| formula | space group | system | functional | remark | result | expt. |
|---|---|---|---|---|---|---|
| CuKS<sub>3</sub>Th | #63 | neutral Cu monovacancy (V<sub>Cu</sub>), supercell size: 36 atoms | DFT-HSE06 | - | computed max. energy gap near E<sub>F</sub> 2.536 eV; computed energy separation between the highest filled and lowest empty states 0.286 eV; total spin magnetic moment of the cell 1 μ_B; largest atomic spin magnetic moment 0.312 μ_B | undoped CuKS3Th (Cmcm): band gap 2.95 eV (optical measurement) |
| ordered GaP<sub>0.6</sub>As<sub>0.4</sub> | #8 | - | DFT-PBEsol | - | computed max. energy gap near E<sub>F</sub> 1.182 eV; computed energy separation between the highest filled and lowest empty states 1.182 eV | GaP0.6As0.4 (alloy, F-43m): band gap 2.1 eV (300 K) |
| stannite-type CdCu<sub>2</sub>GeTe<sub>4</sub> | - | Pb substitutional on Cd (Pb<sub>Cd</sub>), 1 out of 5 | r2SCAN+rVV10 | - | computed max. energy gap near E<sub>F</sub> 0.516 eV; computed energy separation between the highest filled and lowest empty states 0.516 eV | - |
| Ag<sub>2</sub>Cl<sub>5</sub>Mn | #1 | - | HSE03 | doubtful | computed max. energy gap near E<sub>F</sub> 1.453 eV | - |